DFT results

| compound | space group | case | expt. | functional | mean atomic volume [Å3/atom] |
|---|---|---|---|---|---|
| KMgScN2 | P-4m2, no. 115 | uniaxial strain ε = +1.6% along [001] | - | PBE+rVV10L | 19.5 |
| Co2AuCu3Sn6 | P312, no. 149 | uniaxial strain ε = +1.2% along [11-20] | - | GGA-PBEsol | 18.3 |
| InPN2 | P3m1, no. 156 | - | - | GGA-PBE | 14.0 |
| Ta2W3 | Fmmm | -1.2% biaxial strain in the (010) plane | - | SevenNet-0 (machine-learned potential) | 16.8 |
| B2 PdAl | Pm-3m | at 5 GPa | - | r²SCAN | 13.8 |
| V3CN2 | C2/m, no. 12 | - | - | GFN1-xTB (tight binding) | 8.4 |
| TiMoN2 | P3m1, no. 156 | -3% equibiaxial strain in (10-10) | - | GGA-PBEsol | 9.3 |
| CdSnSTe | R3m | - | - | GGA-PBEsol | 30.0 |
| WO3 (tungsten trioxide) | P4/nmm, no. 129 | - | volume 13.83 Å³/atom (diffraction) | GGA-PBEsol | 13.9 |
| Pb2ZrTiO6 | Pmm2 | - | - | MACE-MPA-0+D3(BJ) (machine-learned potential) | 14.0 |
| pyrochlore silver tantalate | Fd-3m, no. 227 | -1.2% equibiaxial strain in (110) | unstrained AgTaO3 (R3c): volume 12.10 Å³/atom (diffraction) | GGA-PBE | 14.4 |
| BaSr2Ti3O9 | Cmmm, no. 65 | - | - | MACE-MPA-0 (machine-learned potential) | 12.5 |